DFT results

## BaMn2Si2 (barium manganese silicide) (I4/mmm, #139)
r2SCAN results
remark: doubtful: it relaxed to a cell whose proportions differ from the given one's by over 8%
enthalpy of formation: -0.41 eV/atom

## Cr-Fe compound Cr5Fe (Cmmm, #65)
MEAM (force field) results
atomic volume: 11.9 Å3/atom

## SrCaPd2Sn4Si2 (C2, #5)
HSE06 results
atomic volume: 23.4 Å3/atom

## PbTe (lead telluride) (P63/mmc, #194)
HSE06 results
atomic volume: 35.1 Å3/atom
experiment: PbTe (Fm-3m): volume = 33.90 Å³/atom (diffraction)

## AlInB8P6Sb4 (Pm, #6), -1% uniaxial strain along [010]
r2SCAN results
calculated smallest valence-to-conduction band gap at the same k-point: 0.396 eV

## Sr-Au-Sn compound SrAuSn2 (Cmcm, #63), -2% uniaxial strain along [100]
SevenNet-0 (machine-learned potential) results
atomic volume: 28.5 Å3/atom

## MgAl2GeO6 (P-3m1, #164), -2.4% biaxial strain in the (0001) plane
LDA results
atomic volume: 10.0 Å3/atom

## WCr10 (C2/m)
HSEsol results
D(E) averaged from about 0.4 eV below to about 0.4 eV above E_F: 0.444 states/eV per atom

## Ni-Au-Al compound Ni2AuAl (P4/mmm, #123)
PBEsol results
remark: without LO-TO splitting
ω_max(Γ): 314 cm^-1

## Pb3Be2S5 (lead beryllium sulfide) (C2/m, #12)
HSE06 results
density ρ: 5.888 g/cm^3
average nearest-neighbor distance ⟨d_NN⟩: 2.330 Å
unit cell dimension a: 11.06 Å
cell length b: 5.969 Å
cell length c: 8.675 Å
conventional unit cell angle β: 128.0 °

## GaLuO3 (gallium lutetium oxide) (P2/m, #10)
GAM results
calculated smallest valence-to-conduction band gap at the same k-point: 1.585 eV

## PbNi2F6 (lead nickel fluoride) (P-31m, #162)
HSE06 results
calculated bandgap energy: 5.42 eV

## C4H5N3O5 (P-1, #2), -0.75% biaxial strain in the (001) plane
rVV10 results
strain energy per atom: 0.179 meV per atom
mean in-plane normal stress in the tension-positive convention: -0.320 GPa

## W-Pt-Ni compound W3Pt2Ni (P4/mmm, #123)
r2SCAN+rVV10 results
D(E) averaged from about 0.2 eV below to about 0.2 eV above E_F: 0.653 states/eV per atom

## Fe-Co-Pt-Ni compound FeCo2Pt4Ni (P2/m, #10)
EAM (force field) results
atomic volume: 12.8 Å3/atom

## BaSrCa4P2As2 (I4mm)
PET-OMAD-S+D3(BJ) (machine-learned potential) results
enthalpy of formation: -0.97 eV/atom

## Zr4HfCrN6 (zirconium hafnium chromium nitride) (C2/m, #12)
PET-OMat-S (machine-learned potential) results
Voigt–Reuss–Hill shear modulus: 88.86 GPa
isotropic Young's modulus in the Voigt–Reuss–Hill (VRH) scheme: 224.3 GPa
Poisson's ratio (Voigt–Reuss–Hill average): 0.262
polycrystalline longitudinal sound velocity: 6.163 km/s
transverse acoustic velocity v_T in polycrystalline form: 3.499 km/s
Θ_D (elastic): 493.1 K

## BaGd2S3 (barium gadolinium sulfide) (C2/m, #12)
PBEsol results
D(E) averaged from about 0.4 eV below to about 0.4 eV above E_F: 1.181 states/eV per atom
maximum spin magnetic moment on a single atom: 6.891 Bohr magnetons

## Cs4Ag2PBi (Amm2, #38)
r2SCAN results
enthalpy of formation: -0.42 eV/atom

## C8H4N2S2 (P21/c, #14), at 6 GPa
rVV10 results
harmonic mean of the directional hole effective masses: 1.727 m0

## Cu2ZnGaTe4 (copper zinc gallium telluride) (I-4, #82)
SevenNet-l3i5 (machine-learned potential) results
bulk modulus B_0: 45 GPa

## AuAgS4 (P2/c)
HSE06 results
atomic volume: 21.4 Å3/atom

## TiRu2MoN4 (titanium ruthenium molybdenum nitride) (P-3m1, #164)
r2SCAN results
unit cell dimension a: 2.889 Å
cell length c: 11.03 Å
density ρ: 8.376 g/cm^3
average nearest-neighbor distance ⟨d_NN⟩: 2.120 Å
minimum first-shell distance around Mo: 2.151 Å
longest Mo bond length in the first coordination shell: 2.151 Å

## Pt5LiAg2 (I4/mmm)
PET-MAD-S 1.6 (machine-learned potential) results
minimum optical phonon frequency ω_min at the Γ point (imaginary modes negative): 62.82 cm^-1